| compound | symmetry | case | functional | remark | result | lab value |
|---|---|---|---|---|---|---|
| In3Sn2 | C2/m | - | PBE | - | unit-cell edge length a 17.48 Å; b 4.673 Å; lattice constant c 3.403 Å; calculated density 7.043 g/cm3; avg. NN distance r$_{NN}$ 3.316 Å; conventional unit-cell parameter β 99.32 ° | - |
| TaWN2 | Pmm2 | +0.5% biaxial strain in the (010) plane | MACE-MPA-0 (machine-learned potential) | without LO-TO splitting | highest Γ-point phonon frequency 515 cm⁻¹ | - |
| boron subphosphide (B$_{6}$P) | R$\bar{3}$m, #166 | under an applied pressure of 1.5 GPa | HSE06@PBE | doubtful: the k-points may have missed a band edge, or a crossing of bands | calculated VBM–CBM gap 3.5 eV | B6P (boron carbide type, R-3m) at ambient pressure: band gap 3.3 eV (300 K, indirect, E perpendicular to c, optical absorption) |
| Ti$_{3}$TaSi$_{3}$Ge | Pm, #6 | - | vdW-DF-cx | - | cell volume per atom 15 Å3/atom | - |
| NbSSe | - | freestanding sheet, biaxial strain ε$_{∥}$ = +3% | GFN1-xTB (tight binding) | - | DOS within ~0.2 eV of E$_{F}$ 1.578 states/eV per atom; E$_{strained}$ − E$_{unstrained}$ 12.62 meV atom⁻¹; average in-plane stress (tensile positive) 1.957 N/m | - |
| VGeSi | F222, #22 | +0.8% (010) biaxial strain | PBE | - | longest Ge–X distance (X = first-shell neighbor) 2.775 Å; out-of-plane strain ε$_{⊥}$ for the (010) orientation -0.502 % | - |
| HfTaC | P3m1, #156 | - | MACE-MPA-0 (machine-learned potential) | - | cell volume per atom 15 Å3/atom | - |
| Ba8Pb2AsP | Amm2 | - | PBE | - | cell volume per atom 43 Å3/atom | - |
| YSc$_{2}$N$_{3}$ | P$\bar{3}$m1, #164 | - | PBE | doubtful: it includes the strain energy of another functional's geometry | enthalpy of formation -1.8 eV atom⁻¹ | - |
| BeZnSTe | Cm | +1.6% biaxial strain in the (001) plane | r2SCAN | - | cell volume per atom 21 Å3/atom | - |
| AuCa$_{2}$N | Fm$\bar{3}$m, #225 | under an applied pressure of 10 GPa | PBEsol | - | cell volume per atom 17 Å3/atom | AuCa2N (Cmcm) at ambient pressure: volume 19.89 Å³/atom (diffraction) |
| Pb2ZrSnO6 | P4mm | -2.25% biaxial strain in the (100) plane, other dimensions held | PBEsol | - | calculated VBM–CBM gap 2.3 eV | - |
| MoWSe$_{4}$ | - | freestanding sheet, biaxial strain ε$_{∥}$ = -2% | PBE | - | directionally averaged hole effective mass (harmonic mean) 0.579 m_e; E$_{strained}$ − E$_{unstrained}$ 11.98 meV atom⁻¹; average in-plane stress (tensile positive) -2.997 N/m | - |
| cubic hafnium oxide | - | - | r2SCAN | - | enthalpy of formation -3.8 eV atom⁻¹ | HfO2 (monoclinic, P21/c): formation enthalpy -1113 kJ/mol (298 K) |
| TaCaO$_{3}$ | Pm$\bar{3}$m, #221 | - | r2SCAN | - | cell volume per atom 13 Å3/atom | - |
| RbCsGe$_{2}$Br$_{6}$ | Pm, #6 | - | PBEsol | - | cell volume per atom 35 Å3/atom | - |